Simulation summary

PET-OMAD-S (machine-learned potential) run on GeSiO₄ [Cmmm, orthorhombic] finished: bulk modulus = 258 GPa
PET-MAD-S 1.6 (machine-learned potential) run on Ga2BN2P [Imm2], +1% uniaxial strain along [001] finished: volume = 11.6 Å³ per atom
PBEsol run on CaMgGe2Al [I-4m2] finished: resistivity times mean free path, ρλ (along c) = 8.868 10⁻¹⁶ Ω m²
r²SCAN run on Ni₂PdSi₂ [P4/mbm, tetragonal] finished: resistivity from phonons at 300 K (in the basal plane) = 18.49 μΩ cm, resistivity from phonons at 300 K (along c) = 21.71 μΩ cm, electron-phonon coupling constant λ = 0.141, electrons' mean free path at 300 K = 17.51 nm
AM05 run on Ba3SnO4 [I4/mmm] finished: volume = 19.5 Å³ per atom
HSE06 run on Hf₂WN₃ [Immm, orthorhombic] finished: formation energy = -1.12 eV per atom
HSE06 run on Y2ScCu3 [P4/mmm] finished: theoretical band gap = 0.00 eV
HSE06+D3(BJ) run on 2H-tantalum(IV) sulfide, uniaxially strained by -1.5% along [112̄0] finished: density of states within about 0.2 eV of the Fermi level = 0.588 states/eV per atom, energy relative to the unstrained cell = 2.580 meV/atom, uniaxial stress, positive in tension = -3.170 GPa
HSE06 run on Sc₂O₂Se [P3̄m1, trigonal] finished: elastic constant C13 = 89.25 GPa, elastic constant C33 = 246.7 GPa, elastic constant C44 = 91.45 GPa, Poisson's ratio (Hill average) = 0.264, longitudinal speed of sound in a polycrystal = 7.202 km/s, transverse speed of sound in a polycrystal = 4.080 km/s
v2-sregTM run on Ca₂RhNiZn [Imm2, orthorhombic], external pressure of 3 GPa finished: density of states within about 0.2 eV of the Fermi level = 0.437 states/eV per atom
PET-MAD-S 1.6 (machine-learned potential) run on Nb2W5 [R-3m] finished: lowest optical phonon at the zone centre (negative if imaginary) = 117.2 cm⁻¹
SevenNet-0 (machine-learned potential) run on BaMnSb [P4/nmm, tetragonal] (remark: not the ground state) finished: lowest optical phonon at the zone centre (negative if imaginary) = 42.93 cm⁻¹
r2SCANh run on Ba₂SeSI₂ [C2, monoclinic] finished: volume = 38.5 Å³ per atom
HISS run on NiVP₂ [P6₃/mmc, hexagonal] finished: density of states within about 0.2 eV of the Fermi level = 0.277 states/eV per atom
vdW-DF2 run on Sc₃InAl₂N₆ [P3̄m1, trigonal] finished: formation energy = -1.26 eV per atom
PBEsol run on L10 VPt, +2% biaxial strain parallel to (001) finished: volume = 14.1 Å³ per atom; vs lab value: unstrained VPt (P4/mmm): volume = 14.08 Å³/atom (diffraction)